Computed values

Crystal  Symmetry  Case  Theory  Remark  Result  experiment
NiTe  -  isolated sheet, bilayer, 180° twist, Te on top of Ni  LDA  -  E_vac − E_F 4.81 eV  -
HfZrTi2Te8  P2_1/m, monoclinic  m/n superlattice, m = 2, n = 2  vdW-DF2  doubtful: the k-mesh, or the interpolation on it, may be too coarse  N(E) within ~0.4 eV of E_F 0.471 states/eV per atom  -
full-Heusler Sr2AuBi  -  -  HSE  -  formation enthalpy -0.91 eV atom⁻¹  -
BaGaSb  P3m1, trigonal  -  SevenNet-0+D3(BJ) (machine-learned potential)  doubtful: it relaxed to a cell whose proportions differ from the given one's by over 8%  elastic constant C44 14.53 GPa; maximum phonon frequency at Γ (simulation cell) 136.5 cm^-1; polycrystalline Poisson's ratio ν (Hill average) 0.388; longitudinal wave velocity of the polycrystalline aggregate 2.790 km s⁻¹; polycrystalline transverse sound velocity 1.192 km s⁻¹; Debye temperature from elastic constants 127.0 K  -
Ge2BiAsSe2  P21/m  2 + 2 superlattice  TM  -  N(E) within ~0.4 eV of E_F 0.112 states/eV per atom  -
Ag4InBi  F-43m, cubic  -  GGA-PBEsol  -  cell volume per atom 20.1 Å³/atom  -
NbIr3  P63/mmc  -  HSE12  -  N(E) within ~0.4 eV of E_F 0.244 states/eV per atom  -
Ti3Al  P63/mmc  -  GGA-PBEsol  -  cell volume per atom 16.1 Å³/atom  volume 16.72 Å³/atom (300 K, diffraction)
CaAsH  R3m, rhombohedral  -  GGA-PBEsol  doubtful: the gap is so narrow that the bands may be inverted  hole effective mass (harmonic mean over directions) 0.225 mₑ  -
Mg2Pt2AlGa  P-3m1  2 + 2 superlattice  GGA-PBEsol  -  formation enthalpy -0.73 eV atom⁻¹  -
Li2GeSe3  Cc, monoclinic  -  PET-OMAD-S (machine-learned potential)  -  bulk modulus B_0 28 GPa  -
ZrVCN  Pmma  -  r²SCAN  -  N(E) within ~0.4 eV of E_F 0.495 states/eV per atom  -